Simulation summary

Task: estimate the PBE result for Sn$_2$GeSi [#25] (+0.5% uniaxial strain parallel to [001]) (remark: doubtful).
Answer: density of states within about 0.2 eV of the Fermi level 0.080 states/eV per atom

Q: What does optB88-vdW give for rock-salt AlP [Fm-3m]?
A: The volume is 16.5 Å³/atom.

Q: What does r2SCAN+rVV10 give for HfZrSe$_4$ [#12]?
A: The computed band gap is 0.67 eV.

Task: estimate the PBEsol result for molybdenum.
Answer: bulk modulus 282 GPa
In experiments on it, the bulk modulus is 259.77 GPa (cubic, 298 K).

Task: estimate the HSE06@PBE result for AlGa3O6 [R3] (+1.6% biaxial strain in the (10-10) plane, other dimensions held).
Answer: computed smallest direct gap 4.810 eV
Experimentally, Al0.5Ga1.5O3 (alloy, monoclinic beta, C2/m) has a band gap of 5.15 eV (film, XPS energy loss onset).

Task: estimate the PBE result for β-TaNO (biaxially strained by -1.5% in the (001) plane).
Answer: volume 10.7 Å³/atom
When unstrained TaNO (P21/c) is measured, the volume is 10.76 Å³/atom (diffraction).

Task: estimate the PBE0@PBE result for In$_2$BP$_2$As [#44].
Answer: computed smallest direct gap 1.894 eV

Task: estimate the PBEsol result for BaCd$_2$P$_2$ [#164].
Answer: computed smallest direct gap 0.825 eV
In the lab, it shows a band gap of 1.46 eV (powder, photoluminescence).

Task: estimate the r2SCAN+rVV10 result for GST124 [#160].
Answer: formation energy -0.10 eV/atom
As measured, GeSb2Te4 (phase not stated) has a formation enthalpy of -92 kJ/mol.

Task: estimate the PET-OMat-S (machine-learned potential) result for GaAlP$_2$ [#160].
Answer: lowest optical phonon at the zone centre (negative if imaginary) 92.29 cm⁻¹

Task: estimate the PBE result for Tl$_2$VCS [#187].
Answer: density of states within about 0.2 eV of the Fermi level 0.536 states/eV per atom, spin polarisation near the Fermi level 74.30 % and largest spin moment on one atom 1.029 μB

Q: What does PBEsol give for AlBAsSb [R3m]?
A: The formation energy is 0.05 eV/atom.

Q: What does SevenNet-l3i5 (machine-learned potential) give for IrCo [#166] (biaxially strained by -1.6% in the (11$\bar{2}$0) plane)?
A: The volume is 12.5 Å³/atom.

Q: What does SCAN give for Fe$_2$CoNi [#10] (remark: doubtful: it includes the strain energy of another functional's geometry)?
A: The formation energy is -0.03 eV/atom.

Q: What does PET-OMat-S (machine-learned potential) give for lithium hexafluoromanganate(IV) [#136]?
A: The volume is 10.7 Å³/atom.
In the lab, Li2MnF6 (P-3m1) shows a volume of 10.44 Å³/atom (diffraction).

Q: What does PBE give for antifluorite cuprous sulfide?
A: The bulk modulus is 97 GPa.

Task: estimate the vdW-DF-cx result for a 2D sheet of MoSSe (strained +3% along both in-plane axes) (remark: doubtful).
Answer: ionization potential 5.20 eV

Task: estimate the vdW-DF-cx result for Cs$_3$PBr$_6$ [#225].
Answer: electron effective mass 0.51 m_e

Task: estimate the LDA result for hafnium orthosilicate [#65].
Answer: volume 9.9 Å³/atom
Experiment gives HfSiO4 (I41/amd) a volume of 10.73 Å³/atom (diffraction).

Task: estimate the PBE result for MgCo$_6$Ge$_3$Si$_3$ [#187] (biaxially strained by -1.2% in the (0001) plane).
Answer: lattice constant a 4.935 Å, lattice constant c 7.571 Å, density 7.073 g/cm³, mean distance to the nearest neighbour 2.380 Å, shortest distance from Ge to its first shell of neighbours 2.407 Å and longest distance from Ge to its first shell of neighbours 2.566 Å

Task: estimate the PBE result for ZrTi3O8 [P-4m2] (at 16 GPa).
Answer: change in volume -7.957 %

Task: estimate the r²SCAN result for WHfSi2O8 [Imm2].
Answer: computed smallest direct gap 0.688 eV

Q: What does PBEsol give for CuGaW$_2$O$_8$ [#3] (biaxially strained by -1.5% in the (100) plane)?
A: The energy relative to the unstrained cell is 4.487 meV/atom and the mean in-plane stress, positive in tension is -4.239 GPa.

Task: estimate the PBE result for vacancy-ordered double perovskite cesium hexachlorohafnate.
Answer: density 3.505 g/cm³, mean distance to the nearest neighbour 2.768 Å, lattice constant a 10.76 Å and mean distance from the Hf site to its 6 nearest neighbours 2.471 Å
Measurements on it find a density of 3.9 g/cm³ (single crystal) and a = 10.395 Å (K2PtCl6 type).